Computed values

Within PBEsol, L11 NiCu (10-10) (d<sub>slab</sub> = 4.3 Å) is found to have a mean distance to the closest neighbouring atom of 2.369 Å, a slab thickness between the outermost nuclei of 3.364 Å and a shortest interatomic distance d<sub>min</sub> of 2.338 Å.

P incorporated on the O sublattice (PO) in rutile ruthenium dioxide (1-in-16 replacement) was studied in PBEsol, where its average DOS within approximately ±0.4 eV of the Fermi level equals 0.656 states/eV per atom.

Within LDA, CoCu [P4/mmm, tetragonal] is found to have a V/N of 10.5 Å³ per atom.

Within r2SCAN, Ag<sub>2</sub>PdO<sub>2</sub> (010) [Immm, orthorhombic] (d<sub>slab</sub> = 6.8 Å) is found to have a mean distance to the closest neighbouring atom of 2.137 Å, a slab thickness between the outermost nuclei of 4.671 Å and a shortest interatomic distance d<sub>min</sub> of 2.037 Å.

MgCd<sub>3</sub>Zn<sub>2</sub>O<sub>6</sub> [P3m1, trigonal] was studied in PBE, where its a-axis lattice constant equals 3.444 Å and its cell parameter along the c axis equals 16.94 Å.

ZrMoN<sub>2</sub> (11-20) [P-6m2, hexagonal] (d<sub>slab</sub> = 7.4 Å) was studied in LDA (remark: doubtful: it includes the strain energy of another functional's geometry), where its surface energy γ equals 2.13 J m⁻².

The (111) surface of RhAl3 [Pm-3m] (11.1 Å film) was studied in PBEsol, where its vacuum work function equals 4.39 eV.

WMoS2Se2 [Cm] was studied in HSE03, where its computed minimum vertical band gap equals 1.746 eV. In the lab, WMoS2Se2 (alloy, P63/mmc) shows an optical gap of 1.74 eV (nanostructure, UV-Vis absorbance).